Mg6ZnGa2 (P-62m) was studied in HSE06 hybrid DFT, where its lowest optical phonon at the zone centre (negative if imaginary) equals 61.94 cm⁻¹.
monoclinic Y5Ge2O12 (C2/m, #12) was studied in SevenNet-0 (machine-learned potential), where its volume equals 13.1 Å³/atom.
Within DFT-LDA, rhombohedral Fe6Si (R-3m, #166) (nonmagnetic calculation) is found to have a density of states within about 0.2 eV of the Fermi level of 2.714 states/eV per atom.
hexagonal RbPbBi (P6_3mc, #186) (+3% biaxial strain parallel to (11-20)) was studied in DFT (PBEsol), where its energy relative to the unstrained cell equals 6.882 meV/atom and its mean in-plane stress, positive in tension equals 0.892 GPa.
Within rSCAN, Pb2HfZrO6 (P4/mmm) (remark: doubtful) is found to have a mean electron effective mass of 0.29 m_e.
orthorhombic Ta3Co5 (Cmmm, #65) (pressurized to 8 GPa) was studied in SG4, where its density of states within about 0.2 eV of the Fermi level equals 0.892 states/eV per atom.
Within HISS, monoclinic Nb2Re2S7Te (Pm, #6) (ε = +1.5% along [010], all other strain components zero) is found to have a mean electron effective mass of 0.88 m_e.
Within HSE06 hybrid DFT, tetragonal BaAgCuPb2 (P4/nmm, #129) is found to have a density of states within about 0.2 eV of the Fermi level of 0.441 states/eV per atom.
Within DFT-LDA, rhombohedral SbScSeTe2 (R3m, #160) is found to have a density of states within about 0.2 eV of the Fermi level of 0.049 states/eV per atom.
Within B1WC, triclinic BaSrCaPbSe4 (P1, #1) (remark: doubtful: it includes the strain energy of another functional's geometry) is found to have an energy relative to the P2/m order of -6.831 meV/atom.
Within r2SCAN+rVV10, monoclinic Bi4Se4TeS (C2/m, #12) is found to have a mean electron effective mass of 0.16 m_e.
trigonal SnGe8Si3 (P3m1, #156) was studied in revPBE0, where its computed band gap equals 0.87 eV.
Within DFT (PBEsol), orthorhombic HfTi2VO8 (C222, #21) is found to have a density of states within about 0.4 eV of the Fermi level of 0.328 states/eV per atom, a spin polarisation near the Fermi level of 86.70 % and a largest spin moment on one atom of 0.882 μB.
tetragonal Mn2Ir2Co2GaSi (P-4m2, #115) (-0.75% biaxial strain parallel to (001)) was studied in r2SCAN meta-GGA, where its net magnetic moment equals 1.14 μB/atom.
Within PET-OMAD-S (machine-learned potential), tetragonal CaTiIrAl (P-42m, #111) is found to have a transverse speed of sound in a polycrystal of 2.316 km/s and an elastic Debye temperature of 303.5 K.
Within TASK, tetragonal Au2In4Sn (I4mm, #107) (under uniaxial strain of -3.6% in the [001] direction) is found to have a density of states within about 0.2 eV of the Fermi level of 0.389 states/eV per atom.
Within DFT-LDA, orthorhombic NiAgCuAl (Pmmm, #47) is found to have a density of states within about 0.2 eV of the Fermi level of 0.431 states/eV per atom and a mean Fermi velocity of 5.875 10⁵ m/s.
Within DFT (PBEsol), tetragonal Li8In (I4/mmm, #139) (remark: doubtful: the k-mesh, or the interpolation on it, may be too coarse) is found to have a density of states within about 0.2 eV of the Fermi level of 0.401 states/eV per atom.
Within r2SCAN meta-GGA, Au2HgSiS3Se (Cm) (remark: without LO-TO splitting) is found to have a highest zone-center phonon frequency of 505 cm-1.
monoclinic Mg2Cd4Se2S3Te (Cm, #8) was studied in PBE0-1/3, where its computed smallest direct gap equals 3.033 eV.
Within DFT (PBEsol), Hf3TaAu8 (Immm) is found to have a computed band gap of 0.00 eV.
LuYTl6 (P4/mmm) was studied in optB88-vdW, where its density of states within about 0.2 eV of the Fermi level equals 0.482 states/eV per atom.
Within HISS, monoclinic Ca2Pt6Si (C2/m, #12) is found to have a density of states within about 0.2 eV of the Fermi level of 0.249 states/eV per atom.
Within rVV10, alpha-Bi2SeO5 (+3% biaxial strain parallel to (010)) is found to have a volume of 17.1 Å³/atom. As measured, unstrained Bi2SeO5 (Aem2) has a volume of 15.91 Å³/atom (293 K, diffraction).